DFT results

formula; symmetry; system; functional; atomic volume [Å3/atom]; measured
AlLiH4; No. 215; -0.75% (110) biaxial strain; DFT (PBE); 11.1; unstrained AlLiH4 (P21/c): volume = 11.47 Å³/atom (diffraction)
In6Se7; No. 11; uniaxial strain ∥ [010]: +0.8%; PET-OMat-S (machine-learned potential); 27.3; unstrained In6Se7 (P21): volume = 25.55 Å³/atom (diffraction)